Computed values

Formula & Symmetry & Method & Remark & Formation energy [eV/atom] & expt. \\
\hline
WTl6O12 & R-3 & r2SCAN+D3(BJ)-ATM & doubtful: it includes the strain energy of another functional's geometry & -1.14 & - \\
Al3P2As & P3m1 & r2SCAN+rVV10 & doubtful: it includes the strain energy of another functional's geometry & -0.68 & - \\
Ca2NaKBr6 & R3 & r2SCAN & - & -2.25 & - \\
Sr2IrAgC & P4/mmm & HSE06 & doubtful: it includes the strain energy of another functional's geometry & -0.23 & - \\
BaCdS2 & R-3m & rMS-RPBEl & - & -1.23 & - \\
CsBaF3 & R3c & r2SCAN & - & -3.59 & - \\
InSrS2Cl & C2/m & SCAN+rVV10 & doubtful: it includes the strain energy of another functional's geometry & -1.59 & - \\
Cu2YLaO6 & R32 & LDA & - & -2.29 & - \\
CuNb2Ti3 & P4/mmm & HSE06 & doubtful: it includes the strain energy of another functional's geometry & 0.10 & - \\
Cu2IrHf & P4/mmm & HSE06 & doubtful: it includes the strain energy of another functional's geometry & -0.32 & - \\
ZnCu3O4 & P-43m & PBEsol & - & -0.66 & - \\
HgCdMgS3 & P3m1 & PBEsol & - & -0.73 & - \\
VHfTaN3 & P-6 & PBEsol & - & -1.27 & - \\
ordered W0.5Mo0.5Pt & Pmmm & vdW-DF2 & - & -0.15 & - \\
Heusler GaCo2Fe & - & r2SCAN & - & -0.27 & formation enthalpy = -103 kJ/mol, or -0.267 eV per atom (give or take 0.027, at 298 K, by direct synthesis calorimetry) \\
Zr6C2N & P-31m & MACE-MPA-0 (machine-learned potential) & - & -0.85 & - \\
Bi3AgSe6 & P-1 & PBEsol & - & -0.20 & - \\
CuZrHf & P4/nmm & r2SCAN & - & -0.15 & - \\
Ti2CSi & Pmc21 & HSE06 & - & -0.55 & - \\
Fe4TiS4 & I4/m & r2SCAN & doubtful & -0.60 & - \\
BaCa2PSb & P4mm & HSE06 & - & -1.16 & - \\
Zn2HgCd3Se6 & P3m1 & optB88-vdW & - & -0.56 & - \\
In2AsPSe6Te2 & P1 & PBEsol & - & -0.14 & - \\
Fe4LaCa3C4 & I4mm & BEEF-vdW & - & -0.10 & - \\
W3TiS6Te2 & P3m1 & r2SCAN+rVV10 & doubtful: it includes the strain energy of another functional's geometry & -0.80 & - \\
Sc4RhPd3 & P4/mmm & PBEsol+SOC & doubtful: it includes the strain energy of another functional's geometry & -0.91 & - \\
alpha2-AlTi3 & - & optB88-vdW & - & -0.29 & formation enthalpy = -23.5 kcal/mol (298 K) \\
TiMoS2Te2 & P3m1 & vdW-DF-cx & - & -0.79 & - \\
LiZrRuAs & F-43m & r2SCAN & - & -0.69 & - \\
ZrPd5Ga & P4/mmm & SevenNet-0 (machine-learned potential) & - & -0.66 & - \\
Ga2Sb4N3As3 & Pmm2 & r2SCAN & - & 0.43 & - \\
RuW2N & P-6m2 & LDA & - & -0.29 & - \\